{"formula": "Hf1 Nb2 O8 Ti1", "sg": "Cmm2, no. 35", "case": "(010) plane strained biaxially by +3%", "xc": "DFT-LDA", "remark": "doubtful", "spin polarization around the Fermi energy [%]": 20.66}
{"formula": "MgNd2Cu2", "sg": "P4/mbm", "case": "-0.8% biaxial strain in the (001) plane", "xc": "DFT (PBEsol)", "spin polarization around the Fermi energy [%]": 82.64, "maximum site-projected spin moment [Bohr magnetons]": 3.163, "average of the two in-plane principal stresses (tension taken as positive) [GPa]": -0.349}
{"formula": "Bi4 Ca1 Mn2 Sr1", "sg": "P4mm, no. 99", "xc": "DFT (PBEsol)", "remark": "not the ground state", "spin polarization around the Fermi energy [%]": -26.82, "maximum site-projected spin moment [Bohr magnetons]": 3.652}
{"formula": "HfNi5", "sg": "F-43m", "case": "+1.5% uniaxial strain along [110]", "xc": "DFT (PBE)", "remark": "doubtful", "spin polarization around the Fermi energy [%]": -16.70, "maximum site-projected spin moment [Bohr magnetons]": 0.202}
{"formula": "V5Si3", "sg": "P63/mcm", "xc": "RPBE", "spin polarization around the Fermi energy [%]": 2.34, "maximum site-projected spin moment [Bohr magnetons]": 0.465}
{"formula": "B4 Co6 Li1", "sg": "P-6m2, no. 187", "case": "in the unit cell of LiCo6P4", "xc": "DFT (PBE)", "spin polarization around the Fermi energy [%]": -57.19, "maximum site-projected spin moment [Bohr magnetons]": 1.267}
{"formula": "FeBr2", "case": "sheet, on the lattice of CuBr2", "xc": "DFT (PBEsol)", "spin polarization around the Fermi energy [%]": -99.55, "maximum site-projected spin moment [Bohr magnetons]": 3.486}
{"formula": "C1 Hg1 Ru3", "sg": "Pm-3m, no. 221", "xc": "DFT (PBE)", "remark": "doubtful", "spin polarization around the Fermi energy [%]": -28.36, "maximum site-projected spin moment [Bohr magnetons]": 0.210}
{"formula": "B6 Cr1 Mg2", "sg": "P6/mmm, no. 191", "xc": "WC", "spin polarization around the Fermi energy [%]": 51.71, "maximum site-projected spin moment [Bohr magnetons]": 1.306}
{"formula": "cubic Fe3O4", "case": "(001) plane strained biaxially by -2.4%", "xc": "DFT (PBE)", "remark": "not the ground state", "spin polarization around the Fermi energy [%]": -28.22, "maximum site-projected spin moment [Bohr magnetons]": 3.779, "average of the two in-plane principal stresses (tension taken as positive) [GPa]": -2.154, "lab value": "unstrained Fe3O4 (Fd-3m): ordered moment = 3.7 μB (powder, for Fe, 298 K, B (octahedral) site, room temperature uncertain)"}
{"formula": "Cr2 Te3", "sg": "P-31c, no. 163", "case": "(0001) plane strained biaxially by +3%, remaining dimensions unchanged", "xc": "DFT (PBEsol)", "spin polarization around the Fermi energy [%]": 69.99, "maximum site-projected spin moment [Bohr magnetons]": 3.096, "average of the two in-plane principal stresses (tension taken as positive) [GPa]": 3.247, "lab value": "Cr2 Te3 (P-31c): ordered moment = 2.78 μB (for Cr, the largest of three Cr sites, by neutron scattering, on a single crystal)"}
{"formula": "Co3 Ir1", "sg": "Pm-3m, no. 221", "xc": "DFT (PBEsol)", "remark": "doubtful", "spin polarization around the Fermi energy [%]": -7.48, "maximum site-projected spin moment [Bohr magnetons]": 1.233}
{"formula": "O4 Ti1 V1", "sg": "I-4m2, no. 119", "xc": "RPBE", "remark": "doubtful: differences from other cells or methods may come from unequal k-meshes, smearings or other settings", "spin polarization around the Fermi energy [%]": 97.17}
{"formula": "Co2 Ge1 Mn1", "sg": "Fm-3m, no. 225", "xc": "DFT (PBEsol)", "spin polarization around the Fermi energy [%]": 96.83, "unscreened plasma energy averaged over polarisation directions [eV]": 4.619, "directionally averaged resistivity–mean free path product [10⁻¹⁶ Ω m²]": 12.92}
{"formula": "CoAl", "sg": "Pm-3m", "case": "on the lattice of IrAl", "xc": "r2SCAN meta-GGA", "remark": "doubtful", "spin polarization around the Fermi energy [%]": 21.21}
{"formula": "Fe1 Nb1 O6 Sn2", "sg": "P4/mmm, no. 123", "xc": "DFT (PBEsol)", "remark": "doubtful", "spin polarization around the Fermi energy [%]": -61.33}
{"formula": "Fe2 O6 Sn1 Sr1", "sg": "P4/mmm, no. 123", "xc": "r2SCAN meta-GGA", "spin polarization around the Fermi energy [%]": 25.23, "maximum site-projected spin moment [Bohr magnetons]": 3.331}
{"formula": "ErZn5", "sg": "P6/mmm", "xc": "DFT (PBE)", "spin polarization around the Fermi energy [%]": -72.19, "maximum site-projected spin moment [Bohr magnetons]": 2.433}
{"formula": "Co2 Mn2 N1", "sg": "Cmmm, no. 65", "xc": "DFT (PBE)", "remark": "doubtful", "spin polarization around the Fermi energy [%]": 28.80}
{"formula": "L21 TiCo2Sn", "case": "at 1.5 gigapascals", "xc": "DFT (PBEsol)", "remark": "doubtful: the average over energy may be far from the value at the Fermi level itself, and can even change the other way", "spin polarization around the Fermi energy [%]": 53.50}
{"formula": "Al1 O2 Pr1 S1", "sg": "P4/mmm, no. 123", "case": "in the unit cell of PrTiO2S", "xc": "DFT (PBE)", "spin polarization around the Fermi energy [%]": 97.07, "maximum site-projected spin moment [Bohr magnetons]": 1.961}
{"formula": "Bi1 Ce2 O2", "sg": "I4/mmm, no. 139", "case": "(100) plane strained biaxially by +3%", "xc": "DFT (PBEsol)", "spin polarization around the Fermi energy [%]": 90.24, "maximum site-projected spin moment [Bohr magnetons]": 0.623, "strain energy per atom [meV/atom]": 11.56, "average of the two in-plane principal stresses (tension taken as positive) [GPa]": 3.137}
{"formula": "hcp Ni", "xc": "r2SCAN meta-GGA", "spin polarization around the Fermi energy [%]": -81.21, "maximum site-projected spin moment [Bohr magnetons]": 0.745, "lab value": "Ni (Fm-3m): ordered moment = 0.6 μB (for Ni, reduced to saturation at 0 K)"}
{"formula": "Co1 Ti1", "sg": "Pm-3m, no. 221", "xc": "revTPSS", "remark": "doubtful", "spin polarization around the Fermi energy [%]": 64.36}
{"formula": "CaRuO2Se", "sg": "P4/mmm", "xc": "r2SCAN meta-GGA", "remark": "doubtful", "spin polarization around the Fermi energy [%]": 32.77, "maximum site-projected spin moment [Bohr magnetons]": 0.572}
{"formula": "Ca1 O2 Ru1 S1", "sg": "P4/mmm, no. 123", "xc": "DFT (PBE)", "remark": "doubtful", "spin polarization around the Fermi energy [%]": 17.61, "maximum site-projected spin moment [Bohr magnetons]": 0.410}
{"formula": "O6 Ru1 Sr2 Zr1", "sg": "I4/m, no. 87", "xc": "r2SCAN+rVV10", "spin polarization around the Fermi energy [%]": -100, "maximum site-projected spin moment [Bohr magnetons]": 1.462}
{"formula": "Al8 Co3 Cu3 Pt2", "sg": "Pmm2, no. 25", "case": "(001) plane strained biaxially by +2.4%", "xc": "DFT-LDA", "remark": "doubtful: the run may have ended in a false, metastable or unconverged electronic or spin state", "spin polarization around the Fermi energy [%]": -0.27, "maximum site-projected spin moment [Bohr magnetons]": 0.124}
{"formula": "FeCoB", "sg": "Ima2", "case": "-1.5% biaxial strain in the (001) plane", "xc": "DFT (PBEsol)", "spin polarization around the Fermi energy [%]": -23.64, "maximum site-projected spin moment [Bohr magnetons]": 1.889, "strain energy per atom [meV/atom]": 5.758, "average of the two in-plane principal stresses (tension taken as positive) [GPa]": -7.127}
{"formula": "Co1 H2 O2", "sg": "P-3m1, no. 164", "case": "(0001) plane strained biaxially by -1.5%, remaining dimensions unchanged", "xc": "rev-vdW-DF2", "spin polarization around the Fermi energy [%]": -99.84, "maximum site-projected spin moment [Bohr magnetons]": 2.607, "strain energy per atom [meV/atom]": 2.172, "average of the two in-plane principal stresses (tension taken as positive) [GPa]": -3.081}
{"formula": "Mn3 O8 V1", "sg": "R-3m, no. 166", "case": "uniaxial strain ε = +0.75% along [11-20]", "xc": "DFT-LDA", "remark": "doubtful: the average over energy may be far from the value at the Fermi level itself, and can even change the other way", "spin polarization around the Fermi energy [%]": 6.81}
{"formula": "Cr3 O8 Sn1", "sg": "C2/m, no. 12", "case": "(001) plane strained biaxially by +2.25%, remaining dimensions unchanged", "xc": "DFT-LDA", "remark": "doubtful: the average over energy may be far from the value at the Fermi level itself, and can even change the other way", "spin polarization around the Fermi energy [%]": 91.75}